Simulation summary

Measurements on unstrained CuGaSe2 (I-42d) find a volume of 21.76 Å³/atom (293 K, diffraction). PET-MAD-S 1.6 (machine-learned potential) predicts that CuGaSe$_{2}$ (space group P4/mmm) (ε_[001] = -1.5%, uniaxial) has an average volume per atom of 18.1 Å³/atom.
GGA-PBEsol predicts that a sheet of Bi4Sb2Se9 has an orientationally averaged effective hole mass (harmonic average) of 0.732 m_0.
HSE06@PBE gives ordered Cd$_{0.5}$Hg$_{0.5}$Br$_{2}$ (space group P$\bar{4}$m2) ((001) biaxial strain, ε = +1.5%) a calculated smallest direct gap of 2.744 eV.
GGA-PBE gives Tl$_{2}$InSbS$_{4}$ (space group P$\bar{4}$2c) a crystal density of 5.314 g/cm³, a nearest-neighbor distance averaged over all atoms of 2.688 Å, a cell length a of 7.837 Å and a cell length c of 7.871 Å.
SevenNet-l3i5 (machine-learned potential) gives NbSF$_{2}$ (space group P4/mmm) a bulk elastic modulus of 96 GPa.
PET-OMat-S (machine-learned potential) gives GaB$_{2}$N$_{2}$Sb (space group P3m1) a lowest zone-center optical phonon frequency (negative if imaginary) of 101.1 1/cm.
SevenNet-l3i5 (machine-learned potential) predicts that SrFeCO2 (space group P4/mmm) (-1.2% biaxial strain in the (100) plane) has an E$_{strain}$ of 1.942 meV per atom and an average in-plane stress (tensile positive) of -1.938 GPa.
LDA predicts that CaMnO3 (space group Pnma) (spins ferromagnetic) has a net spin moment of 0.60 Bohr magnetons per atom.
GGA-PBEsol predicts that BaCaMgTeO6 (space group F-43m) has a lowest zone-center optical phonon frequency (negative if imaginary) of -152.5 1/cm, a direction-averaged optical dielectric constant of 3.916, an orientationally averaged refractive index in the long-wavelength limit of 1.979 and a n$_{e}$ − n$_{o}$ of 0.000.
GGA-PBEsol predicts that In5N2As3 (space group R3m) (+1.6% uniaxial strain along [0001]) has a DOS near E$_{F}$ (about ±0.2 eV) of 0.164 states/eV per atom, an E$_{strain}$ of 2.017 meV per atom and a uniaxial stress (tension positive) of 1.698 GPa.
rev-vdW-DF2 predicts that GeSi3C4 (space group Pmm2) (at 1 GPa) has an average volume per atom of 11.3 Å³/atom.
WC gives Ta2NbC3 (space group I4/mmm) a DOS near E$_{F}$ (about ±0.2 eV) of 0.281 states/eV per atom.
MACE-MPA-0 (machine-learned potential) predicts that HfTa$_{2}$C$_{3}$ (space group P$\bar{3}$m1) has an E$_{f}$ of -0.82 eV/atom.
r²SCAN gives InAlO3 (space group I4/mcm) a calculated smallest direct gap of 1.338 eV.
GGA-PBEsol gives Cu$_{3}$Se$_{2}$Te (space group P3m1) an E$_{f}$ of -0.07 eV/atom.
GLLB-SC predicts that Ag3AsSe3 (space group R3c) has a calculated VBM–CBM gap of 1.08 eV.